Simulation summary

r²SCAN gives Ni substituting for Au in β-Ti3Au (space group Pm-3n) (12.5% Ni) an a of 5.065 angstrom, an average of the 12 shortest interatomic distances from the doping site of 2.782 angstrom and a per-atom volume change ΔV/V_0 of -1.137 %.
r²SCAN gives Ca9In4N (space group P-1) an a of 5.294 angstrom, a unit-cell edge length b of 9.254 angstrom and a unit-cell parameter c of 9.254 angstrom.
HSE06 predicts that Nb2SbO7F (space group Cmmm) has an a of 6.422 angstrom, a unit-cell edge length b of 10.70 angstrom, a unit-cell parameter c of 3.801 angstrom, a density of 5.577 g cm⁻³, an average nearest-neighbor distance ⟨d_NN⟩ of 1.955 angstrom and a mean separation ⟨d⟩ between niobium and its 7 closest neighbors of 2.023 angstrom.
r²SCAN gives La2Rh3Au (space group R-3m) an a of 5.537 angstrom and a unit-cell parameter c of 13.18 angstrom.
r2SCAN+rVV10 gives Si replacing Ge (SiGe) (site 2 of 2) in Sn2Ge4Te7 (space group R-3m) (1 out of 16) an a of 4.178 angstrom, a unit-cell parameter c of 73.98 angstrom, an average of the 3 shortest interatomic distances from the doping site of 2.697 angstrom and a per-atom volume change ΔV/V_0 of -0.488 %.
PBEsol gives Au4Cu3Zn (space group C2/m) an a of 5.626 angstrom, a unit-cell edge length b of 5.636 angstrom and a unit-cell parameter c of 7.819 angstrom.
HSE06 predicts that Sn2Ge2SeTe3 (space group P-1) has an a of 4.285 angstrom, a unit-cell edge length b of 7.442 angstrom, a unit-cell parameter c of 7.499 angstrom, a density of 6.218 g cm⁻³, an average nearest-neighbor distance ⟨d_NN⟩ of 2.924 angstrom and a mean separation ⟨d⟩ between selenium and its 6 closest neighbors of 2.994 angstrom.
HSE06 predicts that Br replacing O (BrO) in cubic Sc2O3 (space group Ia-3) (1 out of 24) has an a of 9.947 angstrom, an average of the 4 shortest interatomic distances from the doping site of 2.558 angstrom and a per-atom volume change ΔV/V_0 of 3.754 %.
r²SCAN gives Cd replacing Cu (CdCu) in Ag2CuTaTe4 (space group P-42m) (1 out of 4) an a of 6.392 angstrom, a unit-cell parameter c of 6.187 angstrom, an average of the 4 shortest interatomic distances from the doping site of 2.807 angstrom and a per-atom volume change ΔV/V_0 of 2.435 %.
r²SCAN predicts that Cd replacing In (CdIn) (site 1 of 3) in Ag3In2GaSe6 (space group C2) (1 out of 4) has an a of 8.571 angstrom, a unit-cell edge length b of 11.63 angstrom, a unit-cell parameter c of 13.60 angstrom, an average of the 4 shortest interatomic distances from the doping site of 2.647 angstrom and a per-atom volume change ΔV/V_0 of -0.445 %.
r2SCAN+rVV10 predicts that Sn2Te3 (space group R-3m) has an a of 4.252 angstrom and a unit-cell parameter c of 30.25 angstrom.
r²SCAN gives B replacing C (BC) (site 3 of 3) in TaNbW2C3 (space group R3m) (1 out of 12) an a of 3.091 angstrom, a unit-cell parameter c of 30.11 angstrom, an average of the 6 shortest interatomic distances from the doping site of 2.232 angstrom and a per-atom volume change ΔV/V_0 of 0.533 %.
Experimentally, Lu6WO12 (R-3) has a = 9.618, c = 9.145 Å (powder). r²SCAN gives Lu6WO12 (space group R-3) an a of 9.630 angstrom and a unit-cell parameter c of 9.141 angstrom.
PBEsol predicts that YbCr4Al8 (space group I4/mmm) has an a of 8.806 angstrom and a unit-cell parameter c of 5.028 angstrom.
r²SCAN gives In replacing Pd (InPd) in TiPt9Pd2 (space group P4/mmm) (1 out of 4) an a of 3.934 angstrom, a unit-cell parameter c of 11.86 angstrom, an average of the 12 shortest interatomic distances from the doping site of 2.820 angstrom and a per-atom volume change ΔV/V_0 of 1.168 %.
r²SCAN gives Rh replacing Ir (RhIr) in CrIr3 (space group Pm-3m) (1 out of 24) an a of 3.805 angstrom, an average of the 12 shortest interatomic distances from the doping site of 2.691 angstrom and a per-atom volume change ΔV/V_0 of -0.074 %.
r²SCAN gives Ti3WAl2C2 (space group P3m1) an a of 3.028 angstrom, a unit-cell parameter c of 13.65 angstrom, a density of 6.210 g cm⁻³, an average nearest-neighbor distance ⟨d_NN⟩ of 2.280 angstrom and a separation of the closest pair of atoms of 2.089 angstrom.
r²SCAN predicts that Al substituting for Ga in Sc6Ga2N (space group Fm-3m) (1 in 8) has an a of 8.787 angstrom, an average of the 12 shortest interatomic distances from the doping site of 3.112 angstrom and a per-atom volume change ΔV/V_0 of 0.414 %.
HSE06 gives chalcopyrite CdSiSb2 an a of 6.341 angstrom, a unit-cell parameter c of 12.04 angstrom, a density of 5.271 g cm⁻³, an average nearest-neighbor distance ⟨d_NN⟩ of 2.648 angstrom and a separation of the closest pair of atoms of 2.591 angstrom.
r²SCAN gives Re replacing Fe (ReFe) (next to 4 Fe and 4 Ge) in D03 Fe3Ge (1 out of 24) an a of 5.773 angstrom, an average of the 8 shortest interatomic distances from the doping site of 2.562 angstrom and a per-atom volume change ΔV/V_0 of 1.082 %.
r²SCAN predicts that Ce replacing La (CeLa) in La2Ni2GeAs (space group P-6m2) (1 out of 8) has an a of 4.153 angstrom, a unit-cell parameter c of 8.300 angstrom, an average of the 12 shortest interatomic distances from the doping site of 3.135 angstrom and a per-atom volume change ΔV/V_0 of -1.184 %.
HSE06 predicts that P replacing N (PN) in BaLaNO (space group Pmc21) (P doping level: 12.5%) has an a of 4.254 angstrom, a unit-cell edge length b of 7.385 angstrom, a unit-cell parameter c of 6.216 angstrom, an average of the 4 shortest interatomic distances from the doping site of 2.885 angstrom and a per-atom volume change ΔV/V_0 of 2.905 %.
HSE06 predicts that Se replacing O (SeO) (next to 2 Ba and 4 Sr) in BaSr4O5 (space group C2/m) (Se doping level: 6.67%) has an a of 12.43 angstrom, a unit-cell edge length b of 3.756 angstrom, a unit-cell parameter c of 9.263 angstrom, an average of the 6 shortest interatomic distances from the doping site of 2.909 angstrom and a per-atom volume change ΔV/V_0 of 5.106 %.
r²SCAN predicts that W replacing Zr (WZr) in Sc3Zr3FeBi2 (space group P-62m) (W doping level: 16.7%) has an a of 7.786 angstrom, a unit-cell parameter c of 3.832 angstrom and a per-atom volume change ΔV/V_0 of -1.632 %.
r²SCAN gives Cl replacing Te (ClTe) in MgPd7As2Te2 (space group I4/mmm) (1 out of 4) an a of 3.932 angstrom, a unit-cell parameter c of 29.25 angstrom, an average of the 5 shortest interatomic distances from the doping site of 2.766 angstrom and a per-atom volume change ΔV/V_0 of -0.907 %.
r²SCAN predicts that Pd replacing Ni (PdNi) in MgNi2Sb (space group Fm-3m) (1 out of 16) has an a of 6.140 angstrom, an average of the 8 shortest interatomic distances from the doping site of 2.707 angstrom and a per-atom volume change ΔV/V_0 of 1.364 %.
r²SCAN gives In3GaSb4 (space group Fmm2) an a of 9.126 angstrom, a unit-cell edge length b of 9.132 angstrom, a unit-cell parameter c of 12.87 angstrom, a density of 5.580 g cm⁻³, an average nearest-neighbor distance ⟨d_NN⟩ of 2.734 angstrom and a mean separation ⟨d⟩ between gallium and its 4 closest neighbors of 2.674 angstrom.
r²SCAN gives Zn replacing Ag (ZnAg) in Mg2La3Ag (space group P4/mmm) (1 out of 4) an a of 3.926 angstrom, a unit-cell parameter c of 11.71 angstrom, an average of the 8 shortest interatomic distances from the doping site of 3.283 angstrom and a per-atom volume change ΔV/V_0 of -0.220 %.
r²SCAN gives Pd replacing Au (PdAu) in MgYAuCu (space group F-43m) (1 out of 8) an a of 6.758 angstrom, an average of the 8 shortest interatomic distances from the doping site of 2.901 angstrom and a per-atom volume change ΔV/V_0 of -0.467 %.
r²SCAN gives Al replacing Zn (AlZn) (site 2 of 2) in BeZnTe2 (space group Cm) (1 out of 8) an a of 13.67 angstrom, a unit-cell edge length b of 4.142 angstrom, a unit-cell parameter c of 7.334 angstrom, an average of the 4 shortest interatomic distances from the doping site of 2.681 angstrom and a per-atom volume change ΔV/V_0 of 0.451 %.
r²SCAN predicts that S substituting for Br in Fr2LaAgBr6 (space group Fm-3m) (1 in 18) has an a of 11.47 angstrom, an average of the 2 shortest interatomic distances from the doping site of 2.547 angstrom and a per-atom volume change ΔV/V_0 of -2.113 %.
HSE06 predicts that Ba4CaF10 (space group I4/m) has an a of 9.578 angstrom and a unit-cell parameter c of 6.074 angstrom.